Computed values

Task: estimate the HSE06@PBE result for wurtzite cadmium sulphide (under biaxial strain of +1% in the (0001) plane).
Answer: theoretical smallest valence-to-conduction band gap at the same k-point 2.103 eV
When unstrained CdS (P63mc) is measured, the band gap is 2.4 eV (295 K).

Task: estimate the r2SCAN+D3(BJ) result for gallium antimonide (at the lattice parameters of AlSb).
Answer: theoretical smallest valence-to-conduction band gap at the same k-point 0.423 eV
When unstrained GaSb (sphalerite, F-43m) is measured, the band gap is 0.72 eV.

Task: estimate the HSE06@PBE result for a 2D form of Sb3GaSe4Te2.
Answer: theoretical smallest valence-to-conduction band gap at the same k-point 0.947 eV

Q: What does PBE+U give for LiAuRe2O8 in I-4?
A: The theoretical smallest valence-to-conduction band gap at the same k-point is 1.284 eV.

Q: What does B3PW91 give for CdZnSe2 in P3m1 (under biaxial strain of -0.5% in the (0001) plane)?
A: The theoretical smallest valence-to-conduction band gap at the same k-point is 1.903 eV.
Experimentally, unstrained CdZnSe2 (alloy, F-43m) has a band gap of 2.1 eV (experimental value quoted from Adachi's 2009 compilation).

Q: What does vdW-DF2 give for Cd8S7Se in P3m1?
A: The theoretical smallest valence-to-conduction band gap at the same k-point is 0.368 eV.

Task: estimate the HSE06@PBE result for cadmium metasilicate in R-3c.
Answer: theoretical smallest valence-to-conduction band gap at the same k-point 4.115 eV
As measured, CdSiO3 (P21/c) has a band gap of 5.1 eV (powder, 10 K, synchrotron UV-VUV luminescence excitation edge).

Q: What does DFT (PBEsol) give for CdMg4O5 in Cm?
A: The theoretical smallest valence-to-conduction band gap at the same k-point is 1.906 eV.

Q: What does DFT (PBE) give for zirconium silicate in P21 (at the lattice parameters of GeSiO4)?
A: The theoretical smallest valence-to-conduction band gap at the same k-point is 5.099 eV.

Task: estimate the DFT (PBE) result for Ba2ZrTiO6 in Amm2 (under biaxial strain of +2% in the (100) plane).
Answer: theoretical smallest valence-to-conduction band gap at the same k-point 3.389 eV

Q: What does rev-vdW-DF2 give for SnGeSeTe in Pm (+5.4% [100]/[010] shear strain)?
A: The theoretical smallest valence-to-conduction band gap at the same k-point is 0.491 eV.

Q: What does DFT (r2SCAN) give for HfZr2O6 in P-3m1?
A: The theoretical smallest valence-to-conduction band gap at the same k-point is 4.197 eV.

Q: What does rev-vdW-DF2 give for ruthenium tetroxide in C2/c ((100) in-plane biaxial strain of +1.5%, no out-of-plane cell relaxation)?
A: The theoretical smallest valence-to-conduction band gap at the same k-point is 2.428 eV.

Task: estimate the HSE06@PBE result for KMgBiH6 in P3m1.
Answer: theoretical smallest valence-to-conduction band gap at the same k-point 3.901 eV

Task: estimate the DFT (PBE) result for a 2D form of SnGePCl (remark: doubtful: the k-points may have missed a band edge, or a crossing of bands).
Answer: theoretical smallest valence-to-conduction band gap at the same k-point 1.370 eV

Q: What does PBE0@PBE give for ZnTe in F-43m (+2.4% biaxial strain in the (001) plane)?
A: The theoretical smallest valence-to-conduction band gap at the same k-point is 2.661 eV.
When unstrained ZnTe (zinc blende, F-43m) is measured, the band gap is 2.25 eV.

Q: What does SCAN give for ScGaSb2 in P3m1 (at the lattice parameters of AlGaSb2)?
A: The theoretical smallest valence-to-conduction band gap at the same k-point is 0.953 eV.

Task: estimate the HSE06@PBE result for CdZn3S4 in Amm2.
Answer: theoretical smallest valence-to-conduction band gap at the same k-point 2.934 eV
Measurements on Cd0.25Zn0.75S (alloy, P63mc) find a band gap of 3.2 eV (film, optical absorption).

Q: What does DFT (PBE) give for MgHgZn2Te4 in P-4m2 (uniaxially strained by -0.75% along [100])?
A: The theoretical smallest valence-to-conduction band gap at the same k-point is 0.634 eV.

Task: estimate the hybrid DFT (HSE06) result for Rb2Pd3Se4 in Fddd (+1% uniaxial strain along [010]).
Answer: theoretical smallest valence-to-conduction band gap at the same k-point 1.871 eV

Q: What does DFT (r2SCAN) give for GeZr3O8 in I4/mmm?
A: The theoretical smallest valence-to-conduction band gap at the same k-point is 0.287 eV.

Task: estimate the rev-vdW-DF2 result for Hf2TiS6 in P-3m1 (at the lattice parameters of Hf2TiSe6).
Answer: theoretical smallest valence-to-conduction band gap at the same k-point 0.585 eV

Task: estimate the DFT (r2SCAN) result for Y2ScInN4 in R3m.
Answer: theoretical smallest valence-to-conduction band gap at the same k-point 1.876 eV

Q: What does hybrid DFT (HSE06) give for GeSnO2 in P4mm?
A: The theoretical smallest valence-to-conduction band gap at the same k-point is 2.656 eV.

Task: estimate the GW (G₀W₀@PBE) result for CsCl-type cesium iodide in Pm-3m (under 8 GPa).
Answer: theoretical smallest valence-to-conduction band gap at the same k-point 5.068 eV
Experimentally, CsI (B2 (CsCl-type), Pm-3m) at ambient pressure has a band gap of 6.3 eV.

Task: estimate the HSE06@PBE result for RbYS2 in R-3m (under biaxial strain of +1% in the (11-20) plane).
Answer: theoretical smallest valence-to-conduction band gap at the same k-point 4.109 eV

Task: estimate the HSEsol result for ScInAl4N6 in Cm.
Answer: theoretical smallest valence-to-conduction band gap at the same k-point 4.181 eV

Task: estimate the DFT (PBE) result for MgZn5O6 in Cm (uniaxially strained by -1% along [100]).
Answer: theoretical smallest valence-to-conduction band gap at the same k-point 1.171 eV

Task: estimate the optB88-vdW result for Hg2OI in C2/c (+1.6% uniaxial strain along [100], other dimensions held).
Answer: theoretical smallest valence-to-conduction band gap at the same k-point 0.920 eV

Q: What does PBE0@PBE give for LAO in I4/mcm (under biaxial strain of +1% in the (001) plane)?
A: The theoretical smallest valence-to-conduction band gap at the same k-point is 6.134 eV.
Experiment gives unstrained LaAlO3 (R-3c) a band gap of 5.6 eV (single crystal, optical measurement).

Task: estimate the hybrid DFT (HSE06) result for Al2PAs in P-4m2 (+1.5% [001]/[110] shear strain).
Answer: theoretical smallest valence-to-conduction band gap at the same k-point 2.223 eV

Q: What does HSE06@PBE give for In2YAlN4 in P3m1 (under biaxial strain of +0.75% in the (0001) plane)?
A: The theoretical smallest valence-to-conduction band gap at the same k-point is 1.580 eV.